| Compound | Symmetry | experiment | Functional | Result |
|---|---|---|---|---|
| Ni3Mo2O8(SeO3) | P-1 | volume 11.78 Å³/atom (293 K, diffraction) | r²SCAN+U | volume 11.8 Å³/atom |
| RbPt4Si4 | I4/m | - | DFT-r2SCAN | shear modulus 61 GPa; Young's modulus 159 GPa |